Formula; Symmetry; Case; Theory; Volume [Å³ per atom]; experiment
MoTa2W3; P2/m; -; r²SCAN; 16.4; -
GaAl5N4P2; P3m1, No. 156; at a pressure of 1.5 GPa; GGA-PBEsol; 13.2; -
LuIn2GaN4 (lutetium indium gallium nitride); P3m1, No. 156; -; r²SCAN; 14.8; -
Ga2AlNSb2; P3m1, No. 156; -; PET-OMat-S (machine-learned potential); 23.7; -
CsRbH2Se2; P1, No. 1; -; HSE; 32.8; -
AlB2-type HfB2; -; uniaxial strain ∥ [11-20]: +3%; TPSS; 10.0; unstrained HfB2 (P6/mmm): volume = 9.90 Å³/atom (diffraction)
KRbH2I4; I422; -; MACE-MPA-0 (machine-learned potential); 38.0; -
half-Heusler ScAuSn; F-43m; at 6 GPa; GGA-PBEsol; 20.9; ScAuSn (F-43m) at ambient pressure: volume = 22.04 Å³/atom (diffraction)
CsLaO2 (cesium lanthanum oxide); R-3m, No. 166; -; r²SCAN; 21.2; -
Ti-Nb-Cu-Al compound TiNbCuAl3; R3m, No. 160; -; HISS; 14.9; -
CdGa2O4; P-42m; -; HSE; 14.2; -
CdIn2Te2Se2; C2, No. 5; -; PET-OMat-S (machine-learned potential); 33.9; -
SrS2 (strontium sulfide); I4/mcm, No. 140; -; DFT-LDA; 22.4; -
Sr-Ni-Zn-Al compound SrNiZnAl2; I4mm, No. 107; -; optB88-vdW; 19.5; -
Mg-Sc-Pt compound MgScPt; Cmcm, No. 63; biaxially strained by -3% in the (001) plane; rev-vdW-DF2; 18.2; -
Zr-Au-Zn compound Zr2AuZn; Cmmm, No. 65; -; GGA-PBEsol; 18.5; -
Nb-V-Al compound Nb2V3Al; R-3m, No. 166; biaxially strained by -2.4% in the (11-20) plane; r2SCAN+SOC; 14.9; -
Sc-Zr-Ir compound ScZrIr2; Fm-3m, No. 225; -; r²SCAN; 17.3; -
Al2PAs; P3m1, No. 156; -; HSE; 21.6; -
Re-Ni compound ReNi8; I4/mmm, No. 139; -; MACE-MPA-0 (machine-learned potential); 11.3; -
MgNbNi2; P4/mmm; -; HSE; 13.7; -
K-Sr-In compound K2SrIn; P4/mmm, No. 123; -; GGA-PBEsol; 47.6; -
Ba2SrS3 (barium strontium sulfide); P-3m1, No. 164; -; DFT-LDA; 29.4; -
Rb5NaH6 (rubidium sodium hydride); P-62m, No. 189; -; GGA-PBEsol; 23.4; -